Calculated properties

[r2SCAN+SOC] anatase-type stannic oxide (remark: doubtful): hole eff. mass (directional harmonic avg.) = 2.905 m_0
[PET-OMat-S (machine-learned potential)] Rh6CuNiAl4 (I4/mmm), +1.2% biaxial strain parallel to (001): mean atomic volume = 13 Å^3/atom
[PET-OMat-S (machine-learned potential)] FeCo3N (Pm-3m), -1.2% uniaxial strain along [110]: mean atomic volume = 10 Å^3/atom
[DFT-HSE06] InGa2Se4 (P-42m), +1.2% biaxial strain parallel to (100): theoretical band gap = 0.0 eV
[DFT (LDA)] LiN3 (R-3m), +1.12% shear strain between [0001] and [1-100]: theoretical band gap = 3.5 eV
[r2SCAN-L] Ru3Ag2Co7 (P3m1): total magnetic moment per atom = 0.9 Bohr magnetons per atom
[DFT-r2SCAN] Cs3Tl2GaO6 (C2/m), -0.75% biaxial strain parallel to (010): mean atomic volume = 17 Å^3/atom
[DFT-PBEsol] Hf2Ge (I4/mcm), -3% uniaxial strain along [110]: theoretical band gap = 0.0 eV [experiment: unstrained Hf2Ge (I4/mcm): band gap 0 eV (metallic, no gap)]
[PET-OMat-S (machine-learned potential)] FeNi5Al (P4/mmm) (remark: not the ground state): bulk modulus B0 = 150 GPa
[SOGGA] Au7In2Ga2 (C2/m): DOS within ~0.4 eV of EF = 0.284 states/eV per atom
[MACE-MPA-0 (machine-learned potential)] Ru2PtMn (Pmmm): G_VRH = 125.2 GPa, Hill-averaged Young's modulus = 321.4 GPa, highest Γ-point phonon frequency of the simulation cell = 199.3 cm-1, Poisson's ratio (Voigt–Reuss–Hill average) = 0.284, longitudinal wave velocity of the polycrystalline aggregate = 5.568 km/s, aggregate shear-wave velocity VS = 3.060 km/s
[DFT-HSE06] Ca3CdO4 (Pmmm): theoretical band gap = 3.6 eV
[MS1] Chevrel-phase Mo3Te4: mean atomic volume = 25 Å^3/atom [experiment: volume 24.94 Å³/atom (293 K, diffraction)]
[DFT-PBEsol] DyAgCu4 (F-43m): lattice parameter along the a axis = 7.030 Å, mass density = 10.03 g/cm³, average nearest-neighbor distance = 2.617 Å, distance from silver to the closest atom in its first coordination shell = 2.913 Å, longest Ag bond length in the first coordination shell = 3.044 Å [experiment: a = 7.112 Å (AuBe5 type, powder, X-ray diffraction)]
[PET-OMat-S (machine-learned potential)] ordered InAs0.5P0.5 (Pmc21): mean atomic volume = 28 Å^3/atom
[MS-PBEl] MgIrAgIn (P-43m) (remark: doubtful: it includes the strain energy of another functional's geometry): ΔEf = -0.2 eV atom⁻¹
[DFT-PBEsol] Fe2AlB2 MAB phase, +3.6% axial strain in the [100] direction: total magnetic moment per atom = 0.5 Bohr magnetons per atom [experiment: unstrained Fe2AlB2 (Cmmm): saturation moment per atom 0.48 μB (2 K, saturation magnetisation)]
[DFT-PBEsol] W8Re (I4/mmm): DOS within ~0.2 eV of EF = 0.604 states/eV per atom, G_VRH = 159.6 GPa, Hill-averaged Young's modulus = 412.5 GPa, elastic stiffness c11 = 546.5 GPa, elastic stiffness c12 = 224.0 GPa, elastic stiffness c13 = 224.4 GPa
[HLE17] lead metatantalate (P4/mmm): theoretical minimum direct band gap = 2.735 eV
[rev-vdW-DF2] HfZrW2Se2Te6 (Pm): mean atomic volume = 26 Å^3/atom
[DD-RSH-CAM] K2CdGeO4 (I-4): theoretical minimum direct band gap = 5.887 eV
[DFT-r2SCAN] ZrHg2Sb (I-4m2), -1.6% biaxial strain parallel to (001): mean atomic volume = 22 Å^3/atom
[PBEsol+D3(BJ)] PbHg2Se2Te (Immm) (remark: doubtful: it includes the strain energy of another functional's geometry): ΔEf = -0.2 eV atom⁻¹
[r2SCAN+rVV10] Si4H8N2S2 (C2/c): average distance from the Si site to its 2 nearest neighbors = 1.481 Å
[DFT-HSE06] MoVTe4 (P-3m1), +2% biaxial strain parallel to (0001): theoretical band gap = 0.0 eV
[PBEsol+DMFT] D019 Mn3Ge, +0.75% axial strain in the [0001] direction: largest lasting magnetic moment of any d shell in the paramagnetic regime = 3.123 Bohr magnetons, largest equal-time local magnetic moment of any d shell = 3.396 Bohr magnetons
[DFT-PBEsol] VCl3, sheet: total magnetic moment per atom = 0.5 Bohr magnetons per atom
[GFN1-xTB (tight binding)] Pt7Sn (Fm-3m) (remark: without LO-TO splitting): top zone-centre optical mode = 177 cm-1
[DFT-HSE06] LaTaN2O (Fmmm), +0.75% biaxial strain parallel to (001): theoretical band gap = 1.6 eV [experiment: unstrained LaTaN2O (perovskite): optical gap 2.0 eV (powder, 298 K, diffuse reflectance onset)]
[EAM (force field)] Co2PtNi (Pmma), at 8 GPa: mean atomic volume = 11 Å^3/atom
[EAM (force field)] FeCoPtNi5 (Pmm2): G_VRH = 67.59 GPa, Hill-averaged Young's modulus = 180.6 GPa, Poisson's ratio (Voigt–Reuss–Hill average) = 0.336, longitudinal wave velocity of the polycrystalline aggregate = 4.957 km/s, aggregate shear-wave velocity VS = 2.462 km/s, Debye temperature from elastic constants = 367.3 K
[DFT-PBEsol] LaPtPb2 (P4/nmm): mean atomic volume = 26 Å^3/atom